Calculations on Rh2ZnAuBi8 (space group #139) with PBEsol yield a density of states within about 0.4 eV of the Fermi level of 0.349 states/eV per atom, a shear modulus (Hill average) of 22.14 GPa, a Young's modulus (Hill average) of 60.81 GPa, an elastic constant C11 of 134.2 GPa, an elastic constant C12 of 55.38 GPa and an elastic constant C13 of 56.03 GPa.

Calculations on Li2Al2SeS3 (space group P1) (P1 order with 58% unlike pairs) with BLYP yield an electron effective mass of 0.31 m_e.

With rVV10, we obtain for C4H8N10O8 (space group #2) (remark: doubtful) a hole mass (harmonic mean over directions) of 5.130 m_e.

Calculations on AsOF (space group P21) (started as P21) with HSE06+D3(BJ) yield a volume of 16.6 Å³/atom.

Calculations on UPtGa5 (space group #123) with PBEsol (remark: not the ground state; doubtful) yield a largest spin moment on one atom of 0.806 μB. As measured, it has an ordered moment of 0.24 μB (for U, neutron diffraction).

With PBEsol, we obtain for H4Hg2N2BrCl (space group #25) (ε_biax = -1.2% in the (001) plane) a volume of 15.4 Å³/atom.

With vdW-DF3-opt2, we obtain for Ba2SrBr6 (space group #189) an elastic constant C13 of 23.95 GPa, an elastic constant C33 of 46.45 GPa, an elastic constant C44 of 19.19 GPa, a Poisson's ratio (Hill average) of 0.301, a longitudinal speed of sound in a polycrystal of 3.345 km/s and a transverse speed of sound in a polycrystal of 1.786 km/s.

With MACE-MPA-0 (machine-learned potential), we obtain for Hf2TiO (space group #9) a volume of 16.1 Å³/atom.

Calculations on CsCl-type calcium oxide with WC yield a hole mass (harmonic mean over directions) of 0.717 m_e.

Calculations on LaBiCu2O4 (space group #164) with PBEsol yield a volume of 17.4 Å³/atom.

Calculations on cubic MgTi2O4 (ε_biax = -1.2% in the (111) plane) with r²SCAN yield a volume of 10.7 Å³/atom.

Calculations on CdMg7S6Se2 (space group #156) (ε_biax = +3% in the (0001) plane) with HSEsol yield a calculated band gap of 3.24 eV.

With r²SCAN, we obtain for Sr2YBiO2Te3 (space group Cm) (+2.4% biaxial strain in the (001) plane) a volume of 29.1 Å³/atom.

With r²SCAN, we obtain for Bi2GeO5 (space group #36) a formation energy of -1.56 eV/atom.

With HISS, we obtain for Nb5MnPt4 (space group #123) (remark: doubtful) a density of states within about 0.2 eV of the Fermi level of 0.431 states/eV per atom.

Calculations on Co2IrNi3Ga2 (space group #115) (ε_biax = +0.75% in the (001) plane) with r²SCAN yield a lattice constant a of 3.710 Å, a lattice constant c of 6.888 Å, a density of 10.96 g/cm³, a mean distance to the nearest neighbour of 2.508 Å, a shortest distance from Co to its first shell of neighbours of 2.508 Å and a longest distance from Co to its first shell of neighbours of 2.624 Å.